How well do first-principles methods describe DyAgSb2 (P4/nmm)?

Lattice constant c. Calculations give 10.12 Å with DFT-PBEsol. Experiment gives 10.44 Å (polycrystal, quoted from Sologub et al.) and 10.454 Å (diffraction).

Net moment. Calculations give 1.154 μB/atom with PBEsol+SOC, 1.198 μB/atom with DFT (r2SCAN), 1.239 μB/atom with HISS, 1.169 μB/atom with DFT-PBEsol, 1.213 μB/atom with TASK, 1.238 μB/atom with hybrid DFT (HSE06) and 1.176 μB/atom with MS-B86bl. In the lab it is 2.525 μB (saturation moment per atom, in a saturating field, in the basal plane, 2 K, magnetisation).

Lattice constant a. Calculations give 4.305 Å with DFT-PBEsol. Measurements give 4.266 Å (diffraction) and 4.274 Å (polycrystal, quoted from Sologub et al.).